We ran DFT-r2SCAN on monoclinic Sc₄BiSe₃ in P2/c, monoclinic and found that its electronic DOS in a window of about ±0.4 eV centered on the Fermi energy is 0.553 states/eV per atom and its energy relative to the ordered I4/mmm structure is -23.06 meV atom⁻¹. We ran PET-MAD-S 1.6 (machine-learned potential) on orthorhombic Ag₂CdSnS₂Se₂ in Ama2, orthorhombic and found that its ω_max(Γ) of the simulation cell is 304.3 cm-1 and its energy relative to the ordered Fmm2 structure is 102.6 meV atom⁻¹. When tetragonal PtCoCu₆ in P4/mmm, tetragonal (+2.4% biaxial strain in the (001) plane) is calculated with DFT-r2SCAN, the total magnetic moment per atom is 0.21 μB per atom. When AlAu3O6 in C2/m (+0.5% uniaxial strain along [010]) is calculated with DFT-r2SCAN (remark: doubtful: two programs disagree under PBEsol), the average volume per atom is 12.3 Å^3/atom. When rhombohedral Mn₄GaGe₃ in R3, rhombohedral (+1.2% biaxial strain in the (10-10) plane) is calculated with DFT-PBEsol, the electronic DOS in a window of about ±0.2 eV centered on the Fermi energy is 0.774 states/eV per atom, the spin polarization around the Fermi energy is 15.55 %, the highest spin moment of any atom is 1.826 Bohr magnetons, the energy difference ΔE with respect to the unstrained lattice is 2.068 meV atom⁻¹ and the mean biaxial stress (tension positive) is 2.626 GPa. We ran HSE06+D3 on triclinic ordered Ca₀.₅Sr₀.₅PTe₁.₅Se₁.₅ in P1, triclinic and found that its average volume per atom is 31.7 Å^3/atom. When rhombohedral InSbF₆ in R-3, rhombohedral is calculated with DFT-PBEsol, the enthalpy of formation is -2.20 eV atom⁻¹. We ran DFT-HSE06 on monoclinic Ni₅AgCu₄In₂ in Cm, monoclinic and found that its average volume per atom is 13.1 Å^3/atom. When trigonal LaIrSbO₆ in P312, trigonal (on the lattice of LaTaSbO6) is calculated with TM, the total magnetic moment per atom is 0.11 μB per atom. When fergusonite LuNbO4 in C2/c (+1% uniaxial strain along [010]) is calculated with r2SCAN+SOC, the m_e* is 1.80 mₑ. When rhombohedral CGe₁₁Si₂ in R3m, rhombohedral is calculated with PET-OMat-S (machine-learned potential), the enthalpy of formation is 0.20 eV atom⁻¹. We ran DFT-HSE06 on monoclinic CoAg₂Cu₂Al₅ in Cm, monoclinic and found that its electronic DOS in a window of about ±0.2 eV centered on the Fermi energy is 0.216 states/eV per atom. When monoclinic ThSnS₃ in P2₁/m, monoclinic is calculated with MACE-MPA-0 (machine-learned potential), the lowest zone-centre optic mode frequency (negative when imaginary) is 38.06 cm-1. We ran DFT-r2SCAN on tetragonal ordered PtGe₀.₅Si₀.₅ in P4/nmm, tetragonal and found that its enthalpy of formation is -0.50 eV atom⁻¹. We ran SevenNet-0 (machine-learned potential) on LiScRhSb in F-43m and found that its polycrystalline longitudinal sound velocity is 4.543 km s⁻¹, its transverse sound velocity v_t of the polycrystalline aggregate is 1.688 km s⁻¹ and its Θ_D (elastic) is 222.8 K. When trigonal Na₃CrBr₆ in P-31c, trigonal is calculated with DFT (LDA), the total magnetic moment per atom is 0.30 μB per atom. When NbPtS2Se2 in R3m (at 3 GPa) is calculated with DFT-HSE06, the electronic DOS in a window of about ±0.2 eV centered on the Fermi energy is 0.341 states/eV per atom. When monoclinic Pb₅Se₅S in C2/m, monoclinic is calculated with DFT-HSE06, the electronic DOS in a window of about ±0.4 eV centered on the Fermi energy is 0.435 states/eV per atom. When BaAuGe3 in I4mm is calculated with LAK, the electronic DOS in a window of about ±0.2 eV centered on the Fermi energy is 0.225 states/eV per atom. When cubic Sc₂RuAu in Fm-3m, cubic (on the lattice of Sc2RuPd) is calculated with DFT-r2SCAN, the single-crystal elastic constant C44 is 64.92 GPa, the VRH Poisson's ratio is 0.399, the polycrystalline longitudinal sound velocity is 4.750 km s⁻¹, the transverse sound velocity v_t of the polycrystalline aggregate is 1.948 km s⁻¹ and the Θ_D (elastic) is 255.4 K. When tetragonal CeAu₂Sn₂ in I4/mmm, tetragonal is calculated with DFT (LDA) (remark: doubtful), the total magnetic moment per atom is 0.19 μB per atom. When tetragonal UPd₅Al₂ in I4/mmm, tetragonal is calculated with DFT-PBEsol, the average volume per atom is 15.6 Å^3/atom. When W4Ni in I4/m is calculated with SevenNet-l3i5 (machine-learned potential), the G_H is 70.65 GPa, the aggregate Young's modulus Y (VRH) is 194.3 GPa, the single-crystal elastic constant C11 is 361.4 GPa, the single-crystal elastic constant C12 is 176.2 GPa, the single-crystal elastic constant C13 is 232.9 GPa and the single-crystal elastic constant C33 is 333.6 GPa. We ran RS-DDH on orthorhombic C₂H₆Br₅SeTa in Cmc2₁, orthorhombic (at 1 GPa) and found that its theoretical E_g (direct) is 3.556 eV. We ran rMS-RPBEl on tetragonal AgAl₂Te₄ in P-42m, tetragonal and found that its average volume per atom is 32.5 Å^3/atom. We ran DFT-r2SCAN on orthorhombic Ru₃Al₂Si in Cmmm, orthorhombic and found that its longest Si–neighbour distance in the first coordination sphere is 2.561 Å. When monoclinic ordered VPtS₃Te₀.₅Se₀.₅ in Cm, monoclinic (on the lattice of Nb2Pt2S6TeSe) is calculated with DFT-PBEsol, the total magnetic moment per atom is 0.17 μB per atom. When triclinic C₁₇H₂₂B₁₀ in P-1, triclinic is calculated with PBE0, the theoretical E_g (direct) is 3.557 eV. When hexagonal Sc₃IrCu₂Al₃ in P-62m, hexagonal is calculated with TPSS (remark: doubtful: it includes the strain energy of another functional's geometry), the enthalpy of formation is -0.56 eV atom⁻¹. When monoclinic VReNbS₆ in Cm, monoclinic is calculated with rev-vdW-DF2, the electronic DOS in a window of about ±0.2 eV centered on the Fermi energy is 0.454 states/eV per atom. When rhombohedral RbYbSe₂ in R-3m, rhombohedral (+1% biaxial strain in the (0001) plane, other dimensions held) is calculated with DFT-r2SCAN (remark: 4f levels left out), the energy difference ΔE with respect to the unstrained lattice is 1.845 meV atom⁻¹. When NiPt in Amm2 (+1% uniaxial strain along [001], other dimensions held) is calculated with DFT-PBEsol, the electronic DOS in a window of about ±0.2 eV centered on the Fermi energy is 1.687 states/eV per atom, the spin polarization around the Fermi energy is -65.42 %, the highest spin moment of any atom is 0.795 Bohr magnetons, the energy difference ΔE with respect to the unstrained lattice is 1.468 meV atom⁻¹ and the σ_uniaxial (tensile > 0) is 3.585 GPa. Measurements on unstrained Ni0.5Pt0.5 (alloy, Fm-3m) find an ordered moment of 0.28 μB (for Ni, magnetic diffuse neutron scattering).